Computed values

[r²SCAN+D3] TeSe2 (P2_12_12, No. 18): net magnetization = 0.0 Bohr magnetons per atom
[r²SCAN+rVV10] CrTcI6 (P42/m): net magnetization = 0.1 Bohr magnetons per atom
[r²SCAN+rVV10] La2O2Te (I4/mmm, No. 139): net magnetization = 0.0 Bohr magnetons per atom
[DFT (r2SCAN)] Fe3Rh (Pm-3m, No. 221): net magnetization = 2.5 Bohr magnetons per atom; vs expt.: Fe0.75Rh0.25 (alloy): saturation moment per atom 2.39 μB (0 K)
[DFT (r2SCAN)] Sr2MnRuO6 (P4/m): net magnetization = 0.1 Bohr magnetons per atom
[DFT-PBE] CdPd3O4 (Pm-3n, No. 223): net magnetization = 0.0 Bohr magnetons per atom
[DFT (r2SCAN)] NpRu2Si2 (I4/mmm, No. 139): net magnetization = 0.0 Bohr magnetons per atom
[DFT (r2SCAN)] FeNi2Sn2 (P3m1, No. 156): net magnetization = 0.0 Bohr magnetons per atom
[DFT (r2SCAN)] LiYZrO4 (Pca2_1, No. 29): net magnetization = 0.0 Bohr magnetons per atom
[DFT-PBE] Cs3OI (P6_3/mmc, No. 194): net magnetization = 0.0 Bohr magnetons per atom
[DFT (r2SCAN)] LaTiOsO6 (P2/c, No. 13): net magnetization = 0.0 Bohr magnetons per atom
[r²SCAN+D4] SClF3 (P-43m, No. 215): net magnetization = 0.0 Bohr magnetons per atom
[hybrid DFT (HSE06)] MgHfO3 (R3c, No. 161): net magnetization = 0.0 Bohr magnetons per atom
[DFT (r2SCAN)] TaCoB2 (Pnma): net magnetization = 0.0 Bohr magnetons per atom
[r²SCAN+rVV10] Fe3Co3Si2 (P-4m2, No. 115): net magnetization = 1.4 Bohr magnetons per atom; vs expt.: Fe1.5Co1.5Si (alloy, Fm-3m): saturation moment per atom 1.405 μB (1.8 K, SQUID magnetometry)
[DFT (r2SCAN)] YbSbO4 (I4_1/amd, No. 141): net magnetization = 0.2 Bohr magnetons per atom
[DFT (r2SCAN)] TlCuSe2 (I-42d): net magnetization = 0.0 Bohr magnetons per atom
[DFT (r2SCAN)] EuRh3C (Pm-3m, No. 221): net magnetization = 0.0 Bohr magnetons per atom
[r²SCAN+rVV10] KAs2Te (C2/m, No. 12): net magnetization = 0.0 Bohr magnetons per atom
[DFT (r2SCAN)] MgTi2Tc (Fm-3m, No. 225): net magnetization = 0.0 Bohr magnetons per atom
[r²SCAN+U] KTl2MoF6 (Fm-3m, No. 225): net magnetization = 0.3 Bohr magnetons per atom
[DFT (r2SCAN)] Li11Pd2Pt3 (Pm-3m): net magnetization = 0.0 Bohr magnetons per atom
[DFT (r2SCAN)] KCo3O6 (C2/m): net magnetization = 0.0 Bohr magnetons per atom
[rev-vdW-DF2] LiSnF3 (R3m): net magnetization = 0.0 Bohr magnetons per atom
[DFT (r2SCAN)] ZnMn2O3 (Cc, No. 9): net magnetization = 0.0 Bohr magnetons per atom
[DFT-PBE] KNa2BN2 (I4/mmm): net magnetization = 0.0 Bohr magnetons per atom
[DFT-PBE] LiAuO2 (C2/m, No. 12): net magnetization = 0.0 Bohr magnetons per atom
[DFT-PBE] CuS (I4/mmm, No. 139): net magnetization = 0.0 Bohr magnetons per atom
[r²SCAN+rVV10] Cs3AgI4 (I-43m, No. 217): net magnetization = 0.0 Bohr magnetons per atom
[r²SCAN+rVV10] NiAs-type NiBi (P6_3/mmc, No. 194): net magnetization = 0.0 Bohr magnetons per atom
[DFT (r2SCAN)] Ba2YAlO5 (P2_1/m, No. 11): net magnetization = 0.0 Bohr magnetons per atom
[DFT (r2SCAN)] PtBS (P2_1/c, No. 14): net magnetization = 0.0 Bohr magnetons per atom